| Formula | Symmetry | Case | Theory | Remark | Result | experimental value |
|---|---|---|---|---|---|---|
| rhombohedral ZnCd3Se2Te2 | R3m | - | PET-OMat-S (machine-learned potential) | - | Voigt–Reuss–Hill shear modulus 15.44 GPa; Young's modulus E in the Hill approximation 41.09 GPa; elastic stiffness coefficient c11 64.85 GPa; elastic stiffness coefficient c12 29.80 GPa; elastic stiffness coefficient c13 25.64 GPa; elastic stiffness coefficient c33 72.01 GPa | - |
| cubic InZnAuSc | F-43m | - | PET-OMAD-S (machine-learned potential) | - | Voigt–Reuss–Hill shear modulus 19.70 GPa; Young's modulus E in the Hill approximation 55.21 GPa; elastic stiffness coefficient c11 99.64 GPa; elastic stiffness coefficient c12 89.77 GPa; elastic stiffness coefficient c44 44.75 GPa; Hill-averaged Poisson ratio 0.401 | - |
| rhombohedral PtMo4 | R-3m | - | PET-OMat-S (machine-learned potential) | - | Voigt–Reuss–Hill shear modulus 86.38 GPa; Young's modulus E in the Hill approximation 231.3 GPa; elastic stiffness coefficient c11 384.1 GPa; elastic stiffness coefficient c12 213.8 GPa; elastic stiffness coefficient c13 137.1 GPa; elastic stiffness coefficient c33 411.9 GPa | - |
| BaHfBi2 | R-3m | - | PET-OMat-S (machine-learned potential) | - | Voigt–Reuss–Hill shear modulus 23.60 GPa; Young's modulus E in the Hill approximation 60.03 GPa; elastic stiffness coefficient c11 70.04 GPa; elastic stiffness coefficient c12 21.78 GPa; elastic stiffness coefficient c13 35.06 GPa; elastic stiffness coefficient c33 73.02 GPa | - |
| HfNb2C2 | Immm | - | MACE-MPA-0 (machine-learned potential) | - | Voigt–Reuss–Hill shear modulus 111.6 GPa; Young's modulus E in the Hill approximation 282.6 GPa; Hill-averaged Poisson ratio 0.266; aggregate compressional wave velocity VP 6.159 km s⁻¹; transverse acoustic velocity vT in polycrystalline form 3.476 km s⁻¹; elastic Debye temperature θD 478.0 K | - |
| monoclinic Fe2RuOsP8 | C2/m | - | DFT-PBEsol | - | Voigt–Reuss–Hill shear modulus 158.2 GPa; Young's modulus E in the Hill approximation 377.8 GPa; ω_max(Γ) of the simulation cell 507.4 1/cm; enthalpy of mixing ΔH_mix from the P2/m end members RuFeP4 and OsFeP4 -0.692 meV per atom; Hill-averaged Poisson ratio 0.194; aggregate compressional wave velocity VP 7.879 km s⁻¹ | - |
| AgZnInTe2Se | P1 | - | DFT-PBEsol | - | Voigt–Reuss–Hill shear modulus 17.03 GPa; Young's modulus E in the Hill approximation 45.76 GPa; ω_max(Γ) of the simulation cell 217.6 1/cm; enthalpy of mixing ΔH_mix from the Cm end members AgZnInTe3 and AgZnInSe3 5.796 meV per atom; Hill-averaged Poisson ratio 0.344; aggregate compressional wave velocity VP 3.485 km s⁻¹ | - |
| rhombohedral MoWTaAs3 | R3 | - | PET-OMat-S (machine-learned potential) | - | Voigt–Reuss–Hill shear modulus 107.9 GPa; Young's modulus E in the Hill approximation 270.8 GPa; elastic stiffness coefficient c11 265.4 GPa; elastic stiffness coefficient c12 108.6 GPa; elastic stiffness coefficient c13 142.4 GPa; elastic stiffness coefficient c33 380.2 GPa | - |
| tetragonal Y2SiMoO8 | I-4 | - | CHGNet 0.3.0+D3(BJ) (machine-learned potential) | doubtful: the cell is unstable against strain in DFT | Voigt–Reuss–Hill shear modulus 38.79 GPa; Young's modulus E in the Hill approximation 108.1 GPa; elastic stiffness coefficient c11 247.2 GPa; elastic stiffness coefficient c12 162.9 GPa; elastic stiffness coefficient c13 117.6 GPa; elastic stiffness coefficient c33 232.0 GPa | - |
| Al3InPAsSb2 | Cm | - | MACE-MPA-0 (machine-learned potential) | - | Voigt–Reuss–Hill shear modulus 24.63 GPa; Young's modulus E in the Hill approximation 64.60 GPa; ω_max(Γ) of the simulation cell 353.1 1/cm; enthalpy of mixing ΔH_mix from the Cm end members In4PAsSb2 and Al4PAsSb2 30.09 meV per atom; Hill-averaged Poisson ratio 0.311; empirical-model Hv 3.719 GPa | - |
| AcAg2BSe2S2 | C2 | - | SevenNet-0 (machine-learned potential) | - | Voigt–Reuss–Hill shear modulus 18.60 GPa; Young's modulus E in the Hill approximation 50.02 GPa; ω_max(Γ) of the simulation cell 570.4 1/cm; enthalpy of mixing ΔH_mix from the I222 end members AcAg2BS4 and AcAg2BSe4 2.481 meV per atom; Hill-averaged Poisson ratio 0.345; aggregate compressional wave velocity VP 3.496 km s⁻¹ | - |
| cubic SrF2 | - | started as fluorite | PET-OMAD-S (machine-learned potential) | - | Voigt–Reuss–Hill shear modulus 35.47 GPa; Young's modulus E in the Hill approximation 91.76 GPa; elastic stiffness coefficient c11 127.7 GPa; elastic stiffness coefficient c12 47.17 GPa; elastic stiffness coefficient c44 32.60 GPa; Hill-averaged Poisson ratio 0.293 | shear modulus 35 GPa (298 K, ultrasonic pulse superposition), Young's modulus 89.8 GPa (260 K, Hill average of single-crystal elastic constants), C11 124 GPa, C12 45 GPa (single crystal), C44 31.87 GPa (single crystal, 300 K), Poisson's ratio 0.287 (300 K, Hill average of single-crystal elastic constants) |
| rhombohedral Ga3In2As3P2 | R3m | - | PET-OMat-S (machine-learned potential) | - | Voigt–Reuss–Hill shear modulus 33.69 GPa; Young's modulus E in the Hill approximation 84.65 GPa; elastic stiffness coefficient c11 106.0 GPa; elastic stiffness coefficient c12 35.40 GPa; elastic stiffness coefficient c13 29.03 GPa; elastic stiffness coefficient c33 122.5 GPa | - |
| trigonal SnGa2CdO6 | P-3m1 | - | rVV10 | - | Voigt–Reuss–Hill shear modulus 43.12 GPa; Young's modulus E in the Hill approximation 113.0 GPa; elastic stiffness coefficient c11 224.4 GPa; elastic stiffness coefficient c12 103.2 GPa; elastic stiffness coefficient c13 80.38 GPa; elastic stiffness coefficient c33 80.75 GPa | - |
| tetragonal AlRhPd2 | P4/mmm | - | PET-OMat-S (machine-learned potential) | - | Voigt–Reuss–Hill shear modulus 62.15 GPa; Young's modulus E in the Hill approximation 167.0 GPa; elastic stiffness coefficient c11 220.4 GPa; elastic stiffness coefficient c12 172.1 GPa; elastic stiffness coefficient c13 140.8 GPa; elastic stiffness coefficient c33 254.4 GPa | - |
| tetragonal Al5P3As2 | I-4m2 | - | GFN1-xTB (tight binding) | - | Voigt–Reuss–Hill shear modulus 34.38 GPa; Young's modulus E in the Hill approximation 88.42 GPa; elastic stiffness coefficient c11 122.8 GPa; elastic stiffness coefficient c12 30.64 GPa; elastic stiffness coefficient c13 53.84 GPa; elastic stiffness coefficient c33 97.82 GPa | - |